Calculated properties

Task: estimate the r2SCAN+rVV10 result for hexagonal GaGeSe (#186).
Answer: formation energy per atom -0.44 eV/atom

Task: estimate the GGA-PBEsol result for CaCd2In (P4/mmm).
Answer: volume 23.9 Å³ per atom

Q: What does r2SCAN+D4 give for rhombohedral Ac$_{2}$GeI$_{2}$ (#166)?
A: The formation energy per atom is -1.44 eV/atom.

Q: What does optB86b-vdW give for triclinic InC$_{2}$N$_{3}$ (#2)?
A: The crystal density is 3.16 g/cm3.

Q: What does HSE06 give for monoclinic AgNbCl$_{6}$ (#5)?
A: The calculated minimum direct energy gap is 2.21 eV.

Task: estimate the r²SCAN result for hexagonal Mg$_{3}$Zn (#194).
Answer: volume 19.6 Å³ per atom

Q: What does r²SCAN give for trigonal LiYS$_{2}$ (#156)?
A: The crystal density is 2.97 g/cm3, the energy relative to the most stable decomposition products is 20 meV/atom and the atomisation energy per atom is 5.00 eV/atom.

Task: estimate the r2SCAN+D4 result for orthorhombic ScOI (#59).
Answer: low-frequency dielectric constant 9.4

Q: What does rev-vdW-DF2 give for PbSnS2 (Pmc21)?
A: The volume is 25.9 Å³ per atom.

Q: What does an independent-particle absorption spectrum (r2SCAN+rVV10, shifted to HSE06's gap) give for KBr2Cl (P2/m) (gap: HSE06, wavelength: 589, thickness: 500)?
A: The calculated absorption onset offset E$_{onset}$ − E$_{g}$ is 0.40 eV, the absorption coefficient at 589 nm is 0.00 per μm, the theoretical maximum solar cell efficiency for a film 500 nm thick is 3.2 % and the Δn(589 nm) is 1.700.

Q: What does r²SCAN give for orthorhombic KCuSnSe$_{3}$ (#17)?
A: The average electron effective mass is 0.20 m₀.

Q: What does PBEsol, harmonic give for KLi2BN2 (I4/mmm)?
A: The minimum PBEsol ω$_{opt}$ at Γ (< 0 if imaginary) is 95 cm^-1, the ω$_{max}$(Γ) (PBEsol, no NAC) is 1681 cm^-1, the lowest phonon frequency at cell-doubling q-points (PBEsol, negative if imaginary) is 76 cm^-1, the largest imaginary phonon frequency from PBEsol (shown as negative, 0 if none) is 0 cm^-1, the ω$_{max}$ (PBEsol phonons) is 1771 cm^-1 and the average phonon wavenumber in GGA-PBEsol is 435 cm^-1.

Task: estimate the a learned potential, harmonic, on a structure that the potential relaxed and DFT didn't result for rhombohedral KAsF$_{6}$ (#160).
Answer: lowest Γ-point optical phonon frequency from a machine-learned potential (negative if imaginary) 26 cm^-1, highest zone-centre mode wavenumber from an ML force field neglecting LO/TO splitting 762 cm^-1, lowest vibrational wavenumber among modes that double the unit cell (machine-learned force field, negative when imaginary) 12 cm^-1, largest imaginary phonon frequency from a machine-learning potential (given as negative, 0 if none) 0 cm^-1, highest phonon frequency from a machine-learned interatomic potential 781 cm^-1 and first moment of the normalised phonon DOS from a machine-learned potential 329 cm^-1
Measurements on KAsF6 (R-3) find a highest zone-centre phonon of 703 cm⁻¹ (powder, infrared absorption).

Task: estimate the r²SCAN result for Ba4ZrB9N9F12 (C2).
Answer: formation energy per atom -2.69 eV/atom

Q: What does r²SCAN give for hexagonal Zr$_{3}$Be$_{3}$Si$_{2}$B (#189)?
A: The calculated bandgap is 0.00 eV.

Q: What does r²SCAN give for stillwellite-type LaGeBO$_{5}$ (#144) (temperature: 300, grain: 20)?
A: The LTC in the direction of easiest heat flow at 300 K from the phonon Boltzmann equation at the r2SCAN level is 4.69 W/(m·K), the directionally averaged lattice thermal conductivity κ$_{l}$ at 300 K for a monoisotopic composition (Peierls–Boltzmann equation, r2SCAN) is 3.28 W/(m·K), the Γ$_{4ph}$/Γ$_{total}$ of heat-carrying phonons at 300 K (r2SCAN, BTE) is 9 % and the Λ at κ$_{cum}$/κ$_{L}$ = 0.5 (r2SCAN phonon BTE, 300 K) is 27.3 nm.